Computed values

SnSe<sub>2</sub> (tin diselenide) in Fd-3m, (001)-oriented surface, 5.5 Å thick layer
functional: DFT-PBE
surface energy: 0.21 J m⁻²

Sn<sub>2</sub>Si<sub>3</sub>C<sub>4</sub>Ge(11-20) slab in P3m1, 3.4 Å thick layer
functional: DFT-PBE
surface energy: 0.83 J m⁻²

KNaSe(001) slab in Pnma, 8.8 Å thick layer
functional: DFT-PBE
surface energy: 0.30 J m⁻²

Ni<sub>3</sub>Al<sub>4</sub>(001) slab in C2/m, 9.1 Å thick layer
functional: vdW-DF-cx
remark: doubtful: it includes the strain energy of another functional's geometry
surface energy: 1.84 J m⁻²

ordered W<sub>0.5</sub>Mo<sub>0.5</sub>N in Imm2
functional: r²SCAN+rVV10
density of states N(E) averaged over approximately E<sub>F</sub> ± 0.2 eV: 0.515 states/eV per atom
⟨v<sub>F</sub>⟩: 5.965 10⁵ m/s

In<sub>2</sub>S<sub>3</sub> (indium sulfide) in R-3c, (10-11)-oriented surface, 8.2 Å thick layer
functional: PW91
remark: doubtful: it includes the strain energy of another functional's geometry
surface energy: 0.06 J m⁻²

NbW<sub>2</sub>S<sub>3</sub>Se<sub>3</sub> in Cm, 2D sheet, 2-layer
functional: PBE+D3(BJ)
average nearest-neighbor distance: 2.454 Å
thickness excluding van der Waals radii: 9.608 Å
mean interlayer d-spacing: 6.120 Å

Cu3Au-type VIr<sub>3</sub>, neutral O interstitial, supercell of 32 atoms, under vanadium-rich conditions
functional: DFT-r2SCAN
formation enthalpy: 1.81 eV

ScInGaN<sub>3</sub>(11-20) slab in P3m1, 4.8 Å thick layer
functional: DFT-PBEsol
electron work function: 4.57 eV

ordered Sn<sub>0.5</sub>Ge<sub>0.5</sub>O in P4/nmm, neutral vacancy on the Ge sublattice, relative to the pure elements, supercell of 32 atoms
functional: rev-vdW-DF2
formation enthalpy: 1.33 eV

Sc4InN5 in R-3m, neutral N vacancy (site 3 of 3), 30-atom cell, from the pure elements
functional: DFT-PBEsol
formation enthalpy: 3.67 eV

ordered AlSb<sub>0.75</sub>As<sub>0.25</sub> in P-43m, Si replacing Al, site fraction 1/16
functional: DFT-PBEsol
substitution energy E<sub>sub</sub>: 1.44 eV

TaTi<sub>3</sub> in Fm-3m
functional: PET-OMat-S (machine-learned potential)
formation energy: 0.09 eV per atom

InGaAl2N4 in P-42m, neutral In-on-Al antisite, 32-atom cell
functional: HSE06@PBE
computed largest E<sub>g</sub> near the Fermi energy: 2.705 eV
computed HOMO-LUMO energy gap ΔE<sub>HL</sub>: 2.705 eV

ordered NbS<sub>0.5</sub>Te<sub>1.5</sub>, 2D sheet
functional: DFT-r2SCAN
remark: doubtful
electron work function: 5.25 eV

Sn3GeO8 in I-42m
functional: MACE-MPA-0 (machine-learned potential)
highest Γ-point phonon frequency of the simulation cell: 705.0 cm⁻¹

β-indium monoselenide
functional: PBE+D3
computed largest E<sub>g</sub> near the Fermi energy: 0.348 eV
computed HOMO-LUMO energy gap ΔE<sub>HL</sub>: 0.348 eV
lab value: band gap 1.27 eV (300 K, optical absorption)

GeSiN<sub>2</sub>O in Cc
functional: SevenNet-0 (machine-learned potential)
atomic volume: 13.2 A^3/atom

4Hb-tantalum diselenide in P6<sub>3</sub>/mmc, 2D sheet, 3-layer
functional: DFT (LDA)
computed band gap: 0.00 eV
lab value: bulk TaSe2 (phase not stated): band gap 0 eV (a metal, no gap)

WC (tungsten carbide) in Fm-3m
functional: DFT-PBEsol
atomic volume: 10.3 A^3/atom
lab value: WC (P-6m2): volume 10.32 Å³/atom (diffraction)

YSc<sub>2</sub>InN<sub>4</sub> in I-4m2, Ca replacing Y, site fraction 1/4
functional: MACE-MPA-0 (machine-learned potential)
substitution energy E<sub>sub</sub>: 2.00 eV

B2AsSb in R3m, (11-20) surface, 8.9 Å film
functional: DFT-PBEsol
IP: 4.90 eV

ordered Ga<sub>0.5</sub>Al<sub>0.5</sub>N in Pmn2<sub>1</sub>
functional: GW (G0W0 from PBE)
computed band gap: 4.36 eV

A15 Nb<sub>3</sub>Pt in Pm-3n, neutral vacancy on the Nb sublattice, supercell of 32 atoms, under niobium-rich conditions
functional: SevenNet-0 (machine-learned potential)
formation enthalpy: 2.12 eV